Calculated properties

According to HSE, K2Au2SnS4 (P-1) (cell and ions relaxed in r2SCAN+rVV10) has a computed minimum vertical gap between the valence and conduction bands of 2.91 eV.
According to MS2, bixbyite-type thulium sesquisulfide has a cell parameter a of 12.449 Å. Measurements on it find a = 12.489 Å (diffraction).
At the r²SCAN level, MgIn2S4 (Imma) shows a computed minimum vertical gap between the valence and conduction bands of 1.49 eV.
At the HSE level, Tl4CdI6 (P4/mnc) shows a computed electronic band gap of 2.93 eV. When Tl4CdI6 (P4/mnc) is measured, the band gap is 2.8 eV.
At the G0W0@PBE level, zinc tungstate (P2/c) (r2SCAN-optimized structure) shows a computed minimum vertical gap between the valence and conduction bands of 4.40 eV.
According to B3LYP, B2 MgAg (Pm-3m) has a cell volume per atom of 18.9 Å³ per atom. As measured, MgAg (Pm-3m) has a volume of 16.85 Å³/atom (diffraction).
According to HSEsol, cubic zirconium tungstate (P213) has a cell parameter a of 9.143 Å. Experiment gives ZrW2O8 (P213) a = 9.18 Å (cubic, 2 K, high-resolution powder diffraction).
At the vdW-DF-cx level, orthorhombic ruthenium sesquisilicide shows a cell volume per atom of 13.7 Å³ per atom. In experiments on Ru2Si3 (Pbcn), the volume is 13.45 Å³/atom (diffraction).
At the PBE+D3 level, niobium metal (Im-3m) shows a cell volume per atom of 17.4 Å³ per atom. Experiment gives Nb (Im-3m) a volume of 17.98 Å³/atom (diffraction).
At the r²SCAN0, Reuss's bound, as under hydrostatic pressure level, bismuthinite (Bi2S3) (Pnma) shows an incompressibility of 24 GPa. In the lab, it shows a bulk modulus of 36.6 GPa.
At the vdW-DF3-opt2 level, Gd3Ga5O12 (Ia-3d) shows a local spin moment on Gd of 6.83 μB.
According to GGA-PBE, CaC2-type barium peroxide has a formation energy per atom of -1.88 eV/atom. As measured, it has a formation enthalpy of -634.2 kJ/mol, or -2.191 eV/atom (298 K, Kubaschewski thermochemical tables).
According to r²SCAN+D4, V5Ge3 (I4/mcm) has a cell volume per atom of 13.7 Å³ per atom. In the lab, V5Ge3 (P63/mcm) shows a volume of 14.23 Å³/atom (diffraction).
According to SCAN, rock-salt LaS (Fm-3m) (remark: the same as its TO mode, since it is a metal in this method) has an ω_LO(Γ) of 257 cm-1.
At the rev-vdW-DF2 level, kamiokite (Fe2Mo3O8) (remark: in its own antiferromagnetic order) shows a magnetization M of 0.00 μ_B/atom.
At the HSE level, Cs2ZnGe3S8 (P21/c) (cell and ions relaxed in r2SCAN+rVV10) (remark: it relaxed far from the starting structure) shows a computed electronic band gap of 3.21 eV. Measurements on Cs2ZnGe3S8 (phase not stated) find a band gap of 3.32 eV.
At the HSEsol level, B1 hafnium mononitride shows a Debye temp. of 524 K. Measurements on HfN (Fm-3m) find a Debye temperature of 291 K (NaCl type, 298 K, diffraction, X-ray Debye-Waller factors).
At the vdW-DF-cx level, GdPdBi (F-43m) shows a second-order elastic constant C33 of 138 GPa, a second-order elastic constant C44 of 38.5 GPa and a second-order elastic constant C66 of 38.5 GPa.
At the HLE17 level, strontium magnesium fluoride (P21) (r2SCAN-optimized structure) shows a computed electronic band gap of 8.92 eV.
According to optB86b-vdW, chromium monoboride (Cmcm) has a formation energy per atom of -0.52 eV/atom. In the lab, it shows a formation enthalpy of -75.4 kJ/mol (orthorhombic).
At the rev-vdW-DF2 level, Cu3N (Pm-3m) shows a formation energy per atom of 0.25 eV/atom. Experiment gives it a formation enthalpy of 74.4 kJ/mol, or 0.193 eV/atom (D0_9, 298.15 K).
At the PBE0 level, chalcopyrite copper aluminium diselenide shows a formation energy per atom of -0.82 eV/atom.
According to revPBE, Pb2MnO4 (P-421c) has a cell parameter a of 13.251 Å and a c lattice constant of 5.241 Å. In experiments on it, a = 12.773, c = 5.142 Å (diffraction).
According to MS2, CsH2PO4 (P21/m) has a cell volume per atom of 14.8 Å³ per atom. Experimentally, CsH2PO4 (P21/m) has a volume of 14.67 Å³/atom (diffraction).
At the MS2 level, AgPd(IO3)3 (P-1) shows a computed electronic band gap of 1.97 eV.
According to r²SCAN+U, yttrium iron garnet (YIG) has a magnetization M of 0.25 μ_B/atom. In experiments on Y3Fe5O12 (Ia-3d), the saturation moment per atom is 0.25 μB (garnet, single crystal, 5.5 K, vibrating sample magnetometry).
At the HISS level, 2H-WSe2 (P63/mmc) (on the r2SCAN+rVV10 structure) shows a computed electronic band gap of 1.58 eV. As measured, it has a band gap of 1.2 eV (indirect).
According to GGA-PBE, beta-PbO2 (P42/mnm) has a cell parameter a of 5.082 Å and a c lattice constant of 3.440 Å. Experiment gives it a = 4.93, c = 3.37 Å (rutile).
At the SCAN level, villiaumite (sodium fluoride) shows a formation energy per atom of -2.98 eV/atom. When it is measured, the formation enthalpy is -136 kcal/mol, or -2.949 eV/atom (NaCl type, 298 K).
At the r²SCAN level, cesium antimony bromide (P-3m1) shows a cell volume per atom of 38.6 Å³ per atom. When it is measured, the volume is 37.80 Å³/atom (diffraction).
According to B3LYP, holmium orthophosphate (I41/amd) has an incompressibility of 145 GPa. When it is measured, the bulk modulus is 152 GPa (zircon, single crystal, 300 K, high-pressure single-crystal XRD).
At the GGA-PBEsol level, ferruccite (sodium fluoborate) (Cmcm) shows a computed electronic band gap of 7.91 eV.